DFT results

At the PBEsol level, type-II clathrate Na$_3$Si$_{17}$ shows a lattice constant a of 14.687 Å. Experiment gives it a = 14.717 Å (single crystal, X-ray diffraction from).
At the revPBE level, the calcium boride CaB$_6$ (Pm-3m) shows a lattice constant a of 4.172 Å. In experiments on it, a = 4.153 Å (CaB6 type).